Computed values

* monoclinic cadmium metasilicate: HSE06 theoretical energy gap 4.44 eV [lab value: band gap 5.1 eV (powder, 10 K, synchrotron UV-VUV luminescence excitation edge)]
* AuP3Si2 [Cmc2_1], start: r²SCAN: GW (G0W0 from r²SCAN) theoretical energy gap 1.44 eV